GaSc$_2$YN$_4$ in #139; DFT (PBEsol); cell parameter a 4.600 Å; length of lattice vector c 8.827 Å; crystal density 5.416 g/cc; mean nearest-neighbour distance 2.174 Å
HgCdSeTe in #119; MACE-MPA-0 (machine-learned potential); modulus of rigidity (Hill average) 13.19 GPa; E$_{Hill}$ 35.28 GPa; single-crystal elastic constant C11 59.04 GPa; single-crystal elastic constant C12 19.12 GPa; single-crystal elastic constant C13 31.24 GPa; single-crystal elastic constant C33 44.77 GPa
AgCs$_2$SbI$_6$ in #123; DFT (r2SCAN) (remark: doubtful: it includes the strain energy of another functional's geometry); formation energy from the elements -1.05 eV/atom
MoReS4 in P-6m2, at 0.5 GPa; PBE+D3(BJ); volumetric strain -0.963 %
TiZrPb$_2$O$_6$ in #25; DFT (PBE) (remark: doubtful); conduction-band effective mass 1.15 mₑ
AlB3N4 in Imm2, at 2 GPa; PBE0@PBE; calculated minimum direct energy gap 4.706 eV
PtVTe$_4$ in #10, uniaxially strained by +1.5% along [001]; PBE+D3(BJ); calculated E$_{gap}$ 0.00 eV
Ge$_2$Bi$_2$Se$_5$ in #8; DFT (r2SCAN); formation energy from the elements -0.27 eV/atom
Cu3Al2 in C2/m, +0.5% biaxial strain in the (001) plane; RPBE; cell volume per atom 13.3 Å³ per atom
Al$_2$CoCu in #123; SevenNet-l3i5 (machine-learned potential) (remark: doubtful: it relaxed to a cell whose proportions differ from the given one's by over 8%; without LO-TO splitting); highest optical phonon frequency at Γ 320 cm⁻¹
cubic NbSrO$_3$, (001) biaxial strain, ε = +1.2%; DFT (PBE) (remark: doubtful: the k-mesh, or the interpolation on it, may be too coarse); D(E$_F$) 0.259 states/eV per atom
SnSeTe in #164, constrained to the WSeTe lattice; DFT (PBE); near-Fermi-level density of states (DOS, window half-width ≈ 0.2 eV) 0.562 states/eV per atom
ReTiS$_3$Se in #156; PBE+D3(BJ); cell volume per atom 18.2 Å³ per atom
GaInS$_3$ in #155; DFT (PBEsol); formation energy from the elements -0.57 eV/atom
B27-TiB; DFT (LDA); cell parameter a 6.011 Å; b 3.008 Å; length of lattice vector c 4.493 Å; crystal density 4.797 g/cc; mean nearest-neighbour distance 2.052 Å; minimum first-shell coordination distance d$_{min}$ of B 1.786 Å; vs expt.: a = 6.14, b = 3.06, c = 4.57 Å (polycrystal, Debye-Scherrer X-ray powder diffraction, on the paper's own axes), density 4.565 g/cm³ (X-ray density)
SiO$_2$ in #180, (10-10) biaxial strain, ε = -1%; MACE-MPA-0 (machine-learned potential); cell volume per atom 13.8 Å³ per atom; vs expt.: unstrained SiO2 (P6222): volume 13.23 Å³/atom (diffraction)
NbVO4 in Cmmm, +0.75% uniaxial strain along [001]; DFT (r2SCAN); longest Nb–X distance (X = first-shell neighbor) 2.006 Å; mean lateral strain ε$_{lat}$ 0.457 %
ScAlO3 perovskite in Pnma, +2.4% biaxial strain in the (001) plane, other dimensions held; DFT (PBE) (remark: without LO-TO splitting); highest optical phonon frequency at Γ 647 cm⁻¹
Sn$_4$Pd$_5$Eu$_2$ in #64; PBE+U; cell parameter a 10.69 Å; b 15.39 Å; length of lattice vector c 6.284 Å
α-Ga2O3 in R-3c, at 15 GPa; DFT (LDA); calculated minimum direct energy gap 3.680 eV; vs expt.: Ga2O3 (α (corundum), R-3c) at ambient pressure: smallest direct gap 5.3 eV
TiS$_2$ in #164, (0001) biaxial strain, ε = +3%; DFT (LDA) (remark: without LO-TO splitting); highest optical phonon frequency at Γ 360 cm⁻¹
AlGaBN$_3$ in #156, pressure: 8 GPa; DFT (PBE); cell volume per atom 9.1 Å³ per atom
Ga$_2$AlIn$_3$N$_6$ in #157; DFT (LDA); calculated minimum direct energy gap 0.580 eV
TiHf$_2$S$_3$Se$_3$, 2D form, biaxially strained in plane by +2%; PET-OMat-S+D3(BJ) (machine-learned potential); E$_{strained}$ − E$_{unstrained}$ 7.709 meV atom⁻¹; mean normal membrane stress (tension positive) 1.608 N/m